First-principles data

At the r2SCAN level, orthorhombic Sr2Ag2InH4 (Immm, no. 71) shows a density of 5.36 g/cm³, a cohesive energy of 2.65 eV/atom and a states at Fermi level of 0.277 per eV per atom.
According to r2SCAN, Mn5S8 (P-3m1) has a density of 3.59 g/cm³, an energy above competing phases of 38 meV/atom, a cohesive energy of 3.91 eV/atom and a states at Fermi level of 0.32 per eV per atom.
According to r2SCAN+rVV10, monoclinic BiMnSe2Cl (C2/m, no. 12) has a largest atomic moment of 4.43 μB, a magnetisation of 0.00 T and a lead of parallel spins over the best other order of -26 meV per magnetic atom.
As measured, CuO (Cc) has a volume of 10.19 Å³/atom (diffraction). As measured, CuO (monoclinic, C2/c) has a formation enthalpy of -156 kJ/mol, or -0.808 eV/atom. According to a learned potential, on a structure that the potential relaxed and DFT didn't, monoclinic CuO (C2/c, no. 15) has a volume by a learned potential, on a structure that it relaxed and DFT didn't of 9.62 Å³ per atom, a formation energy by a learned potential, on a structure that it relaxed and DFT didn't of -0.686 eV per atom and an energy above rivals by a learned potential, on a structure that it relaxed and DFT didn't of 78 meV per atom.
At the HSE06 level, tetragonal Cs3Ca2Br4Cl3 (I4/mmm, no. 139) shows a calculated least direct gap of 6.04 eV.
According to r2SCAN, orthorhombic Fe8Rh3Al (Imm2, no. 44) has a density of 8.59 g/cm³, an energy above competing phases of 79 meV/atom, a cohesive energy of 4.99 eV/atom and a states at Fermi level of 0.56 per eV per atom.
At the r2SCAN with spin-orbit coupling level, tetragonal YNbPd2Sn2 (I-42d, no. 122) shows a valley splitting of the valence edge in r2SCAN of 0.000 meV.
At the an independent-particle absorption spectrum (r2SCAN+rVV10, shifted to HSE06's gap) level, Cd2GeSiAs4 (I-4) (gap: HSE06, wavelength: 827, thickness: 500) shows a calculated height of the onset of absorption above the band gap of 0.24 eV, a spread of the onset of absorption between polarisations of 0.22 eV, an absorption coefficient at 827 nm of 2.60 per μm, a limiting solar efficiency of a film 500 nm thick of 26.4 %, a refractive index at 827 nm of 3.81 and a birefringence at 827 nm of 0.010.
At the PBE level, triclinic Ba2Gd3H13 (P1, no. 1) shows a magnetic moment of 0.39 μB per atom.
According to HSE06, trigonal MnFe2SnS6 (P-3m1, no. 164) has a calculated band gap of 0.95 eV.
At the r2SCAN level, orthorhombic CeCrFeB6 (Imm2, no. 44) (non-spin-polarized) shows a density of 6.39 g/cm³, a cohesive energy of 6.00 eV/atom and a states at Fermi level of 0.304 per eV per atom.
According to r2SCAN+U, monoclinic Sr3NiScO6 (C2/c, no. 15) has a volume of 13.2 Å³ per atom.
In the lab, Cs2CdCl4 (Ruddlesden-Popper n=1, I4/mmm) shows an optical gap of 4.91 eV (nanostructure, 11 nm, diffuse reflectance UV-vis). At the PBE level, cubic Cs2CdCl4 (Fd-3m, no. 227) shows a calculated band gap of 3.79 eV.
At the PBE level, hexagonal TiTaAlB6 (P-6m2, no. 187) shows a formation energy of -0.58 eV per atom.
According to r2SCAN, Re2FeCoB2 (Pmc21) has a bulk modulus of 301 GPa.
At the r2SCAN level, tetragonal KOsCl6 (I-4, no. 82) shows a formation energy of -1.08 eV per atom.